With r²SCAN+rVV10, we obtain for Br5P(001) in #129 a surface energy of 0.11 J/m2.
Calculations on IrU2Zn3 in #194 with r²SCAN yield a density of 13.43 g/cm³, an energy above competing phases of -15 meV/atom, a cohesive energy of 4.11 eV/atom and a states at Fermi level of 0.75 per eV per atom.
Calculations on CaGe2InRu in #12 with r²SCAN yield a volume of 21.1 Å³/atom.
With r²SCAN, we obtain for Co8Si4Ti3Zn in #221 a volume of 11.4 Å³/atom.
With r²SCAN+rVV10, we obtain for TlAg2IO6 in R-3 a shear modulus of 36 GPa and a Young's modulus of 98 GPa.
With r²SCAN, we obtain for Al19Co6(310) in #12 (non-spin-polarized) a surface energy of 1.51 J/m2.
With r²SCAN, we obtain for GaHf2Sb3 in #115 a volume of 22.1 Å³/atom.
Calculations on AsCo in #194 with r²SCAN+rVV10 yield a density of 8.30 g/cm³, a cohesive energy of 4.22 eV/atom and a states at Fermi level of 0.493 per eV per atom. In experiments on AsCo (Pnma), the density is 8.22 g/cm³ (300 K).
With r²SCAN+rVV10, we obtain for Cu3N3Nb2S in #38 a formation energy of -0.51 eV/atom.
Calculations on LuMnSi in #62 with r²SCAN yield a volume of 17.9 Å³/atom. As measured, it has a volume of 17.65 Å³/atom (diffraction).
Calculations on CoK3O2 in #62 with HSE yield a theoretical least direct gap of 2.92 eV.
Calculations on Nb2Te5 in P21/m with r²SCAN+rVV10 yield a density of 7.04 g/cm³, an energy above competing phases of 10 meV/atom, a cohesive energy of 4.20 eV/atom and a states at Fermi level of 0.16 per eV per atom.